{"formula": "Ga₃Al₂N₂P₃", "sg": "#8", "case": "(010) surface, thickness t = 7.1 Å", "xc": "HISS", "remark": "doubtful: it includes the strain energy of another functional's geometry", "surface energy per unit area [J/m^2]": 0.9}
{"formula": "In₆P₄SbAs", "sg": "#6", "xc": "r2SCAN+D4", "remark": "doubtful: it includes the strain energy of another functional's geometry", "formation energy per atom [eV atom⁻¹]": -0.3}
{"formula": "Sc2TaNbO8", "sg": "P2", "xc": "BEEF-vdW", "remark": "doubtful: it includes the strain energy of another functional's geometry", "ΔE_mix vs. Pnc2 ScTaO₄ and Pnc2 ScNbO₄ [meV per atom]": 1.141}
{"formula": "Cs₃RbAg₂Bi₂", "sg": "#6", "case": "neutral V_Ag, 32-atom host supercell, chemical potentials taken from the elemental phases", "xc": "PBEsol", "energy of formation [eV]": 0.7}
{"formula": "BaNiCu2", "sg": "R3m", "case": "neutral Cu-on-Ni antisite, 32-atom cell", "xc": "r2SCAN", "average outward breathing displacement of the defect's nearest neighbours [angstrom]": 0.011, "greatest distance moved by any host atom [angstrom]": 0.041}
{"formula": "Y₂PdAg", "sg": "#123", "case": "(110) surface, thickness t = 5.0 Å", "xc": "HSE06", "calculated E_gap [eV]": 0.0}
{"formula": "NbRhSi", "sg": "#62", "xc": "TM", "density of states N(E) averaged over approximately E_F ± 0.4 eV [states/eV per atom]": 0.413}
{"formula": "GaAl3As4", "sg": "R3m", "case": "Pb substituting for Al (site 4 of 6), 1 in 18", "xc": "MN15", "maximum atom-resolved spin moment [Bohr magnetons]": 0.099}
{"formula": "NbIr₄Al₅", "sg": "#123", "case": "(110) surface, thickness t = 8.4 Å", "xc": "MS-B86bl", "remark": "doubtful: it includes the strain energy of another functional's geometry", "surface energy per unit area [J/m^2]": 2.2}
{"formula": "La₂CuAl₆Si₄", "sg": "#166", "case": "(101̄1) surface, thickness t = 10.8 Å", "xc": "WC", "work function φ [eV]": 3.3}
{"formula": "GdCo₂Ge₂", "sg": "#139", "xc": "r2SCAN", "density of states N(E) averaged over approximately E_F ± 0.4 eV [states/eV per atom]": 0.573, "maximum atom-resolved spin moment [Bohr magnetons]": 7.184}
{"formula": "MgCd₂Cl₆", "sg": "#12", "case": "two-dimensional crystal, 1L nanosheet", "xc": "r2SCAN+D3(BJ)", "cleavage energy [J/m^2]": 0.2}
{"formula": "SiGe", "sg": "#59", "case": "Bi_Si, substituted fraction x = 1/16", "xc": "PBEsol", "substitution energy [eV]": 1.3}
{"formula": "PdAsO₄", "sg": "#109", "case": "Sn_As, substituted fraction x = 1/6", "xc": "MACE-MPA-0 (machine-learned potential)", "substitution energy [eV]": -1.3}
{"formula": "BaAgSbSe₃", "sg": "#11", "case": "(010) surface, thickness t = 6.3 Å", "xc": "optB88-vdW", "remark": "doubtful: it includes the strain energy of another functional's geometry", "surface energy per unit area [J/m^2]": 0.7}
{"formula": "CaYCuTe₃", "sg": "#11", "xc": "PET-OMAD-S+D3(BJ) (machine-learned potential)", "atomic volume [Å³ per atom]": 27}
{"formula": "Ba₃Zn₂Ge₄", "sg": "#12", "case": "(001) surface, thickness t = 8.9 Å", "xc": "PBEsol", "surface energy per unit area [J/m^2]": 0.7}
{"formula": "HfZr₃P₃O", "sg": "#71", "xc": "MACE-MPA-0 (machine-learned potential)", "B_0 [GPa]": 113}
{"formula": "MnFe6Pt3Ni4", "sg": "P4mm", "xc": "PET-OMat-S (machine-learned potential)", "B_0 [GPa]": 175}
{"formula": "PdCuSn", "sg": "#139", "xc": "SCAN", "density of states N(E) averaged over approximately E_F ± 0.4 eV [states/eV per atom]": 0.355}
{"formula": "CuNiO2", "sg": "C2/m", "case": "(100) surface, 4.8 Å film", "xc": "r2SCAN", "remark": "doubtful", "net magnetization [μ_B/atom]": 0.2}
{"formula": "TlCl", "sg": "#225", "case": "(110) surface, thickness t = 11.2 Å", "lab value": "bulk TlCl (Pm-3m): band gap = 3.22 eV (indirect)", "xc": "LDA", "calculated E_gap [eV]": 2.0}
{"formula": "H₂InPO₅", "sg": "#2", "lab value": "volume = 10.28 Å³/atom (diffraction)", "xc": "PET-MAD-S 1.6 (machine-learned potential)", "atomic volume [Å³ per atom]": 10}
{"formula": "MnCo₂Ni₂Pt₃", "sg": "#8", "xc": "r2SCAN", "formation energy per atom [eV atom⁻¹]": -0.2}